Crystal  Symmetry  experimental value  Method  Result
LaAl2Ga2  P-3m1  -  PBE+D3(BJ)  density of states within about 0.2 eV of the Fermi level 0.455 states/eV per atom
TaPbSe2  P-6m2  a = 3.447, c = 9.353 Å (295 K, powder X-ray diffraction)  DFT (PBE)  lattice constant a 3.482 Å; lattice constant c 9.509 Å; density 9.083 g/cm³; mean distance to the nearest neighbour 2.730 Å; shortest distance from Se to its first shell of neighbours 2.609 Å; longest distance from Se to its first shell of neighbours 2.609 Å